[r2SCAN+SOC] Mg2Zn4Se3Te3 (space group Cm), substitutional Sb on the Te site (Sb_Te) (next to 4 Zn), 1/9 substitution: computed largest gap near EF = 1.349 eV, computed energy separation between the highest filled and lowest empty states = 0.000 eV
[DFT (r2SCAN)] CuAlSTe (space group I212121), Cl substituting for S, 1 in 8: computed largest gap near EF = 1.178 eV, computed energy separation between the highest filled and lowest empty states = 0.000 eV
[hybrid DFT (HSE06)] Ga2AlN3 (space group Cc), substitutional Cd on the Al site (Cd_Al), 1/6 substitution (remark: doubtful: the cell isn't fully relaxed): computed largest gap near EF = 2.697 eV, computed energy separation between the highest filled and lowest empty states = 0.000 eV, total spin moment per cell = 1 μ_B, maximum site-projected spin moment = 0.273 μ_B; vs measured: Ga2AlN3 (alloy, P63mc): band gap = 4.09 eV (film, photoluminescence peak)
[r2SCAN+rVV10] YInAl2N4 (space group I-4), neutral In vacancy, 40-atom cell: computed largest gap near EF = 1.171 eV, computed energy separation between the highest filled and lowest empty states = 0.224 eV
[hybrid DFT (HSE06)] triclinic CaGe2O5, substitutional Zn on the Ge site (Zn_Ge) (site 3 of 3), 1/8 substitution (remark: doubtful): computed largest gap near EF = 1.856 eV, computed energy separation between the highest filled and lowest empty states = 1.856 eV, total spin moment per cell = 2 μ_B, maximum site-projected spin moment = 0.547 μ_B
[DFT-PBEsol] GdVO4 (space group I41/amd), Se substituting for O, 1 in 24: computed largest gap near EF = 1.873 eV, computed energy separation between the highest filled and lowest empty states = 1.873 eV
[r2SCAN+rVV10] pyrite-type ZnO2, substitutional Ge on the Zn site (Ge_Zn), 1/8 substitution: computed largest gap near EF = 2.131 eV, computed energy separation between the highest filled and lowest empty states = 2.131 eV; vs measured: ZnO2 (Pa-3): band gap = 4.5 eV (nanostructure, optical measurement)
[DD-RSH-CAM] HfSnPt2Se8 (space group P2/m), substitutional Cr on the Pt site (Cr_Pt) (site 2 of 2), 1/4 substitution (remark: doubtful: the moment doesn't fit the electron count, so bands are partly filled on this k-mesh): computed largest gap near EF = 0.436 eV, computed energy separation between the highest filled and lowest empty states = 0.000 eV, total spin moment per cell = 2.75 μ_B, maximum site-projected spin moment = 3.188 μ_B
[HISS] Hf2SnS6, two-dimensional structure: computed largest gap near EF = 2.141 eV, computed energy separation between the highest filled and lowest empty states = 2.141 eV
[PBE0-1/3] Mg3Nb6O11 (space group P-3m1), substitutional vanadium on the Mg site (4-fold site), 1/6 substitution (remark: doubtful: the moment doesn't fit the electron count, so bands are partly filled on this k-mesh): computed largest gap near EF = 0.778 eV, computed energy separation between the highest filled and lowest empty states = 0.000 eV, total spin moment per cell = 1.5 μ_B, maximum site-projected spin moment = 1.835 μ_B
[DFT-PBEsol] chalcopyrite ZnGeP2, substitutional Ir on the Ge site (Ir_Ge), 1/8 substitution (remark: doubtful: the moment doesn't fit the electron count, so bands are partly filled on this k-mesh): computed largest gap near EF = 0.266 eV, computed energy separation between the highest filled and lowest empty states = 0.000 eV; vs measured: undoped ZnGeP2 (I-42d): band gap = 2.2 eV
[PBEsol+D3] MgCdS2 (space group P3m1), neutral Mg vacancy (site 2 of 3), 48-atom cell: computed largest gap near EF = 1.878 eV, computed energy separation between the highest filled and lowest empty states = 0.000 eV
[hybrid DFT (HSE06)] Ca7Mg2N6 (space group C2/m), substitutional P on the N site (P_N) (5-fold site), 1/12 substitution: computed largest gap near EF = 2.152 eV, computed energy separation between the highest filled and lowest empty states = 2.152 eV
[hybrid DFT (HSE06)] InAlN2 (space group Cm), substitutional Si on the Al site (Si_Al) (site 2 of 3), 1/8 substitution: computed largest gap near EF = 2.093 eV, computed energy separation between the highest filled and lowest empty states = 0.000 eV; vs measured: Al0.5In0.5N (alloy, wurtzite, P63mc): optical gap = 2.56 eV (film, sputtered on sapphire, degenerate n-type 10^20-10^21 cm-3, Burstein-Moss shifted)
[DD-PBE0] Sr2MnGe2O7 (space group P-421m), neutral O vacancy (site 1 of 3), 48-atom cell: computed largest gap near EF = 4.802 eV, computed energy separation between the highest filled and lowest empty states = 4.802 eV, total spin moment per cell = 20 μ_B, maximum site-projected spin moment = 4.285 μ_B; vs measured: undoped Sr2MnGe2O7 (P-421m): band gap = 3.5 eV (powder, diffuse reflectance)
[DFT-PBEsol] HfGeO4 (space group I4_1/amd), substitutional Ga on the Ge site (Ga_Ge), 1/8 substitution: computed largest gap near EF = 4.135 eV, computed energy separation between the highest filled and lowest empty states = 0.000 eV